DFT results

When unstrained SiC (F-43m) is measured, the volume is 10.35 Å³/atom (diffraction). With CAM-B3LYP, we obtain for 3C-SiC in F-43m (-0.5% biaxial strain in the (111) plane) a volume of 10.2 Å³/atom.
With PBEsol, we obtain for Sc<sub>3</sub>Zn<sub>4</sub>Si<sub>2</sub> in P-62m a volume of 16.0 Å³/atom.
With r2SCAN, we obtain for MnAu<sub>5</sub> in P-62m (at 3 GPa) a volume of 16.9 Å³/atom.
Calculations on AgGa<sub>2</sub>BiTe<sub>2</sub> in I-4m2 with SevenNet-0 (machine-learned potential) yield a volume of 32.7 Å³/atom.
With r2SCAN, we obtain for FrLuS<sub>2</sub> in P6<sub>3</sub>/mmc a volume of 28.6 Å³/atom.
Calculations on ReIr<sub>5</sub> in Cmmm with PBEsol yield a volume of 14.1 Å³/atom.
With HSE06, we obtain for YScCS in P-3m1 a volume of 17.1 Å³/atom.
Calculations on In<sub>4</sub>N<sub>3</sub>As in P3m1 (-1.2% uniaxial strain along [0001]) with r2SCAN yield a volume of 18.2 Å³/atom.
With SevenNet-l3i5+D3(BJ) (machine-learned potential), we obtain for Al3B3As4Sb2 in P3m1 (-1.5% biaxial strain in the (0001) plane) a volume of 18.8 Å³/atom.
Calculations on Mg<sub>2</sub>Ta<sub>2</sub>O<sub>7</sub> in C2/m with PBEsol yield a volume of 13.5 Å³/atom.
Calculations on Mn<sub>2</sub>CoGe in F-43m with HISS (remark: doubtful: the run may have ended in a false, metastable or unconverged electronic or spin state) yield a volume of 13.4 Å³/atom.
Calculations on In2Ga3P3Sb2 in R3m with PBEsol yield a volume of 25.5 Å³/atom.
With PET-MAD-S 1.6 (machine-learned potential), we obtain for Mg<sub>3</sub>Pd<sub>4</sub>In<sub>2</sub> in P-3m1 a volume of 16.9 Å³/atom.
With r2SCAN, we obtain for ScInSe<sub>2</sub> in R-3m a volume of 25.6 Å³/atom.
With r2SCAN, we obtain for ordered CaLaAgSe<sub>0.5</sub>S<sub>2.5</sub> in Cm a volume of 24.6 Å³/atom.
Calculations on Cu<sub>3</sub>BiS<sub>4</sub> in I-42m with r2SCAN yield a volume of 20.2 Å³/atom.
With MACE-MPA-0 (machine-learned potential), we obtain for SrLuSb in I4/mmm a volume of 32.3 Å³/atom.
With optPBE-vdW, we obtain for ZrVW<sub>2</sub> in P4/mmm a volume of 16.9 Å³/atom.
Calculations on Sc<sub>2</sub>MoZn<sub>5</sub> in I4mm with PET-OMat-S (machine-learned potential) yield a volume of 16.7 Å³/atom.
With vdW-DF2, we obtain for AgGa2AsTe2 in I-4m2 a volume of 31.9 Å³/atom.
With MS-PBEl, we obtain for Pt<sub>2</sub>AgAu in P2/m a volume of 15.8 Å³/atom.
Calculations on ordered WVGe<sub>1.5</sub>Si<sub>2.5</sub> in P4mm with r²SCAN+rVV10 yield a volume of 13.6 Å³/atom.
Experiment gives Zn2SiO4 (R-3) a volume of 12.52 Å³/atom (diffraction). With rigid-ion Morse (force field), we obtain for Zn<sub>2</sub>SiO<sub>4</sub> phase II a volume of 11.3 Å³/atom.
Calculations on Ba2Ni3S5 in Cmmm with PBEsol yield a volume of 22.0 Å³/atom.